Simulation summary

β-PbO2 [P42/mnm] by r²SCAN => volume 14.2 Å³/atom; vs observed: volume 13.87 Å³/atom (diffraction)
RhBiSb [P2$_1$/c, No. 14] by r²SCAN => shear modulus 55 GPa, Young's modulus 139 GPa
SrZnSe$_2$ (001) surface [Pnma, No. 62] by r²SCAN => surface energy 0.46 J/m2
ordered Cd$_{0.5}$Zn$_{0.5}$Te [I$\bar{4}$2d, No. 122] by r2SCAN+rVV10 => density 5.77 g/cm³, cohesive energy 2.53 eV/atom
Sr$_6$Ce$_2$O$_9$ [C2/m, No. 12] by r²SCAN (remark: the magnetic order is undecided) => net magnetic moment 0.12 μB/atom
CoSbTe [Pmn2$_1$, No. 31] by r²SCAN => formation energy -0.18 eV/atom
GdMgZn$_2$N$_{16}$H$_{32}$Cl$_8$ [C2/m, No. 12] by r2SCAN+rVV10 => largest atomic moment 7.24 μB, magnetisation 0.00 T, lead of parallel spins over the best other order -2 meV per magnetic atom
KLaIn2Pb2 [I4/mmm] by r2SCAN+rVV10 => formation energy -0.44 eV/atom
defect chalcopyrite ZnGa$_2$S$_4$ by DD-r2SCANH with spin-orbit coupling => theoretical band gap 4.07 eV
Ca$_2$LaPI$_4$ [P3m1, No. 156] by r²SCAN => net magnetic moment 0.00 μB/atom
TaBO4 [I41/amd] by G0W0 from r2SCAN (with r2SCAN's spin-orbit coupling added) => theoretical excess of the least direct gap over the band gap by G0W0 with spin-orbit coupling 0.04 eV
Sc$_2$AgZn [P4/mmm, No. 123] by r²SCAN => density 5.70 g/cm³, energy above competing phases -1 meV/atom, cohesive energy 3.44 eV/atom, states at Fermi level 0.65 per eV per atom
Ti$_5$CoSb$_2$ [I4/mcm, No. 140] by r²SCAN => volume 17.3 Å³/atom
RhAuIn$_2$ [P2$_1$, No. 4] by r²SCAN => formation energy -0.32 eV/atom
YSnF7 [P21] by HSE06 => theoretical band gap 7.49 eV
ZrSiS4 [C2/m] by r²SCAN => density 2.82 g/cm³, energy above competing phases 60 meV/atom, cohesive energy 4.90 eV/atom
Nb$_2$Mo$_2$O$_{11}$ [Imm2, No. 44] by HSE06 => theoretical band gap 3.18 eV
Ta$_5$Ru$_{14}$Sn$_9$ [I4/mmm, No. 139] by r²SCAN => density 12.43 g/cm³, energy above competing phases 34 meV/atom, cohesive energy 5.87 eV/atom, states at Fermi level 0.27 per eV per atom
Y$_4$NiO$_7$ [C2/m, No. 12] by r²SCAN => density 5.72 g/cm³, energy above competing phases 90 meV/atom, cohesive energy 6.74 eV/atom
CsRbPdGe$_2$ (001) surface [P$\bar{1}$, No. 2] by PBEsol => work function 1.61 eV
CaTi$_4$Sn$_3$O$_{12}$ [Pmmn, No. 59] by r²SCAN => density 4.70 g/cm³, cohesive energy 5.93 eV/atom
Hf$_3$O$_5$F$_2$ [P$\bar{1}$, No. 2] by r²SCAN => shear modulus 66 GPa, Young's modulus 170 GPa
Gd$_2$Os (001) surface [I4/mmm, No. 139] by r2SCAN+rVV10 => surface energy 0.80 J/m2
CuMoO$_4$ [C2/c, No. 15] by r2SCAN+U => net magnetic moment 0.17 μB/atom